First-principles data

* tetragonal intermetallic ErV2Ga4 in I4/mmm: CHGNet 0.3.0 (machine-learned potential) average volume per atom 16.2 Å³ per atom; vs experiment: volume 16.22 Å³/atom (diffraction)
* RhMn3Te8, neutral Mn vacancy in a sheet, 36-atom cell: GGA-PBEsol work function 4.78 eV
* RuCoNi2Si8 in I4/mmm: r²SCAN electronic DOS in a window of about ±0.4 eV centered on the Fermi energy 0.275 states/eV per atom
* rhombohedral ZrVCN(11-20) surface in R-3m, 4.6 Å slab: GGA-PBEsol surface energy γ 2.85 J m⁻²
* BaSnO3 in C2/c, (001) surface, 11.0 Å film: r²SCAN IP 4.83 eV; vs experiment: BaSnO3 (Pm-3m): ionisation energy 7.01 eV
* orthorhombic Pb2MgSSe2(100) surface in Imm2, 4.1 Å slab: GGA-PBEsol IP 4.81 eV
* ZnMoN2 in P63mc, neutral Zn-on-Mo antisite, 32-atom cell, from the pure elements: GGA-PBEsol E_form 5.73 eV
* orthorhombic intermetallic FeRh2Al8(001) surface in Immm, 5.3 Å slab: GGA-PBEsol (remark: not the ground state; doubtful) total magnetic moment per atom 0.03 μB per atom
* trigonal tantalum disilicide in P3112, Bi substitutional on Si, site fraction 1/18: LDA electronic DOS in a window of about ±0.4 eV centered on the Fermi energy 0.311 states/eV per atom
* hexagonal SnTi4C2P in P-6m2, Ta substitutional on Ti (site 2 of 2), site fraction 1/16: GGA-PBEsol electronic DOS in a window of about ±0.4 eV centered on the Fermi energy 0.370 states/eV per atom
* tetragonal GeScGaTe4 in I-4: optB88-vdW (remark: doubtful: the gap is so narrow that the bands may be inverted) average electron effective mass 0.47 m_e
* tetragonal ordered Hf0.8Zr0.2Co(101) surface in P4/mmm, 9.2 Å slab: HISS (remark: doubtful: it includes the strain energy of another functional's geometry) surface energy γ 2.77 J m⁻²